tetragonal sodium bismuth sulfide NaBiS$_{2}$ (No. 123)
functional: GGA-PBEsol
volume: 22.4 Å³ per atom

orthorhombic ordered Hf$_{0.75}$Zr$_{0.25}$O$_{2}$ (No. 25)
functional: optB88-vdW
calculated smallest direct gap: 4.614 eV

MoVSe4 (P-6m2)
functional: optB88-vdW
net moment: 0.15 μB per atom

TiCrN2 (P4/mmm), -2.4% biaxial strain in the (110) plane
functional: GGA-PBEsol
strain normal to the (110) plane: 1.026 %

trigonal ordered TiW$_{0.5}$Mo$_{0.5}$S$_{4}$ (No. 156)
functional: PBE+D3(BJ)
density: 4.922 g/cm³
mean distance to the nearest neighbour: 2.411 Å
lattice constant a: 3.218 Å
mean distance from the Ti site to its 6 nearest neighbours: 2.405 Å

cubic BiNbSrNaO$_{6}$ (No. 216), in the NaBaNbBiO$_{6}$ lattice
functional: r2SCAN meta-GGA
density of states within about 0.2 eV of the Fermi level: 0.171 states/eV per atom

orthorhombic ordered Ge$_{0.25}$Si$_{0.75}$ (No. 26)
functional: MS2
calculated band gap: 0.66 eV

VSeTe, 2D sheet
functional: GGA-PBEsol
remark: doubtful: the smearing may have much effect on the result
net moment: 0.28 μB per atom

α-HfNBr, under 8 GPa pressure
functional: PBE0@PBE
calculated smallest direct gap: 3.936 eV

wurtzite GaN (No. 186), (0001)-plane biaxial strain: +1.5%
functional: Stillinger-Weber (force field)
energy relative to the unstrained cell: 6.544 meV/atom
mean in-plane stress, positive in tension: 6.001 GPa

cubic Ag-Al compound AgAl$_{3}$ (No. 221), in the CuAl$_{3}$ lattice
functional: GGA-PBE
density of states within about 0.2 eV of the Fermi level: 0.322 states/eV per atom
mean Fermi velocity: 13.11 10⁵ m/s

hexagonal CoAs$_{6}$Te$_{2}$ (No. 189)
functional: GGA-PBEsol
volume: 21.3 Å³ per atom

α-quartz SiO2 (P3221), -1% biaxial strain in the (0001) plane
functional: GGA-PBEsol
volume: 12.7 Å³ per atom
experimental value: unstrained SiO2 (P3121): volume 12.62 Å³/atom (diffraction)

orthorhombic Hf$_{4}$Ti$_{4}$CN$_{7}$ (No. 38)
functional: GGA-PBEsol
volume: 10.5 Å³ per atom

trigonal indium gallium phosphide In$_{2}$GaP$_{3}$ (No. 156)
functional: GGA-PBEsol
energy of formation: -0.24 eV per atom

cubic double perovskite Sr$_{2}$MgTeO$_{6}$
functional: LAK
volume: 12.6 Å³ per atom

trigonal magnesium copper oxide MgCu$_{3}$O$_{4}$ (No. 156)
functional: GGA-PBEsol
volume: 11.3 Å³ per atom

Sc2InGaO6 (Cm), +1.2% biaxial strain in the (001) plane
functional: GGA-PBEsol
longest distance from Ga to its first shell of neighbours: 2.319 Å
strain normal to the (001) plane: -1.188 %

cubic ordered Hf$_{0.75}$Ti$_{0.25}$N (No. 221)
functional: DFT-LDA
remark: doubtful: it includes the strain energy of another functional's geometry
energy of formation: -2.38 eV per atom

orthorhombic ordered In$_{0.75}$Al$_{0.25}$Sb$_{0.5}$P$_{0.5}$ (No. 38)
functional: GGA-PBE
bulk modulus: 49 GPa

orthorhombic ordered Sn$_{0.1}$Si$_{0.4}$Ge$_{0.5}$ (No. 44)
functional: SevenNet-0 (machine-learned potential)
volume: 23.2 Å³ per atom

rhombohedral V$_{2}$CSi (No. 166), (0001)-plane biaxial strain: +2.25%
functional: GGA-PBEsol
mean Fermi velocity: 2.960 10⁵ m/s
energy relative to the unstrained cell: 9.976 meV/atom
mean in-plane stress, positive in tension: 6.093 GPa

Pb2Cd2SnTe5 (R3m), +0.75% biaxial strain in the (0001) plane
functional: GGA-PBEsol
calculated band gap: 0.00 eV

orthorhombic magnesium chloride MgCl$_{2}$ (No. 58)
functional: GGA-PBEsol
bulk modulus: 37 GPa